Simulation summary

Co2Pt intermetallic in Cmcm (ε_[100] = -3.6%, uniaxial) was studied in LDA, where its computed VBM–CBM gap equals 0.00 eV.
tantalum cobalt germanide (Ta3Co4Ge4) in Immm was studied in PBEsol, where its formation energy from the elements equals -0.37 eV/atom.
Bi3SbSTe5 in R3m was studied in rev-vdW-DF2, where its conduction-band effective mass equals 0.13 m0.
CaMg2Ag4 in I4/mmm was studied in SevenNet-0 (machine-learned potential), where its formation energy from the elements equals -0.26 eV/atom.
beryllium copper gallium telluride (Be2CuGaTe4) in I-42m was studied in SevenNet-l3i5 (machine-learned potential), where its formation energy from the elements equals -0.31 eV/atom.
C10H6F2N4 in P-1 was studied in HSE06+D3, where its cell parameter a equals 5.144 angstrom, its cell length b equals 8.557 angstrom, its length of lattice vector c equals 11.09 angstrom, its density equals 1.591 g/cm^3 and its average nearest-neighbor distance ⟨dNN⟩ equals 1.186 angstrom. In the lab, C10H6F2N4 (P-1) shows a = 5.217, b = 8.701, c = 11.145 Å (single crystal, 293 K, single-crystal X-ray diffraction, on the paper's own axes).
covellite CuS was studied in rSCAN (remark: doubtful: it includes the strain energy of another functional's geometry), where its formation energy from the elements equals -0.30 eV/atom. When it is measured, the formation enthalpy is -0.275 eV/atom (covellite, 298.15 K).
TiSiSe in P4/nmm was studied in PBEsol, where its formation energy from the elements equals -0.96 eV/atom.